crystal	space group	system	method	remark	highest phonon wavenumber at q = 0 (without LO–TO splitting) [1/cm]	measured
AuCu3-type LaBi3	-	-	AM05	without LO-TO splitting	103	-
orthorhombic SiGe	Pmma, orthorhombic	-1.2% (100) biaxial strain	GGA-PBEsol	without LO-TO splitting	486	Si0.5Ge0.5 (diamond-type random alloy, Fd-3m): highest zone-centre phonon 490 cm⁻¹ (film, 300 K, Raman scattering)
trigonal Cs2PdC2	P-3m1, trigonal	pressure: 1 GPa	GGA-PBE	without LO-TO splitting	1830	Cs2PdC2 (P-3m1) at ambient pressure: highest zone-centre phonon 1841 cm⁻¹ (powder, Raman)
cubic ScNbIr6B	F-43m, cubic	-	MACE-MPA-0 (machine-learned potential)	without LO-TO splitting	651	-
rhombohedral Mn2FeTe3	R32, rhombohedral	-	PET-OMat-S (machine-learned potential)	without LO-TO splitting	173	-
orthorhombic Na2ZnSnO4	C2221, orthorhombic	-	MACE-MPA-0+D3(BJ) (machine-learned potential)	without LO-TO splitting	646	-
TeCrO6	Pm	-	PBE+D3(BJ)	without LO-TO splitting	1034	-
tetragonal CsRbF2	P4/mmm, tetragonal	-	GGA-PBE	without LO-TO splitting	160	-
BaGa2ZrO6	P4/mmm	-	GGA-PBEsol	without LO-TO splitting	784	-
zinc-blende CdTe	F-43m	+1% biaxial strain in the (111) plane	GGA-PBE	without LO-TO splitting	129	unstrained CdTe (F-43m): highest zone-centre phonon 141 cm⁻¹ (Raman scattering)
MoTe2	-	sheet, +1.2% biaxial strain in its plane	PET-OMat-S (machine-learned potential)	without LO-TO splitting	289	-
cubic LiRh2As	Fm-3m, cubic	-	optB88-vdW	without LO-TO splitting	415	-
tetragonal SnSiO4	I41md, tetragonal	-	SevenNet-l3i5 (machine-learned potential)	without LO-TO splitting	839	-
TiS2	P-3m1	+2% biaxial strain in the (0001) plane	PBE+D3(BJ)	without LO-TO splitting	364	-
zincblende AlP	F-43m, cubic	-	DFT-LDA	without LO-TO splitting	439	zone-centre TO phonon 54.6 meV, or 440 cm⁻¹ (300 K)
NiWO4	P2/c	+3% uniaxial strain along [100]	SevenNet-l3i5 (machine-learned potential)	not the ground state; without LO-TO splitting	834	unstrained NiWO4 (wolframite, monoclinic P2/c): highest zone-centre phonon 890 cm⁻¹ (powder, Raman spectroscopy)